formula  case  functional  result  observed
rhombohedral perovskite GaLaO3  biaxially strained by -0.75% in the (0001) plane  PET-OMAD-S (machine-learned potential)  volume 11.8 Å³ per atom  unstrained GaLaO3 (R-3c): volume 11.91 Å³/atom (diffraction)
BiSnSbTe4  nanosheet  DFT (LDA)  calculated band gap 0.61 eV  -